First-principles data

Task: estimate the SevenNet-l3i5+D3(BJ) (machine-learned potential) result for HfTiO4 in P2_1, No. 4.
Answer: volume per atom 10.2 Å3/atom

Q: What does PBE give for rock salt NiO (remark: not the ground state; doubtful)?
A: The volume per atom is 9.4 Å3/atom.
Measurements on it find a volume of 9.11 Å³/atom (diffraction).

Q: What does PBEsol give for Ag2Mg4Ga2Se3S5 in P1, No. 1?
A: The volume per atom is 23.0 Å3/atom.

Q: What does PET-MAD-S 1.6 (machine-learned potential) give for Ti2HfCN2 in I4/mmm, No. 139?
A: The volume per atom is 10.6 Å3/atom.

Q: What does r²SCAN give for InSc3O6 in R3, No. 146?
A: The volume per atom is 12.0 Å3/atom.

Task: estimate the r²SCAN result for WMoN2 in P3m1, No. 156.
Answer: volume per atom 11.7 Å3/atom

Task: estimate the PBEsol result for Sc4InGa2AlN8 in Cm, No. 8.
Answer: volume per atom 10.6 Å3/atom

Q: What does MACE-MPA-0+D3(BJ) (machine-learned potential) give for HfZrGe2O8 in I-4, No. 82?
A: The volume per atom is 10.5 Å3/atom.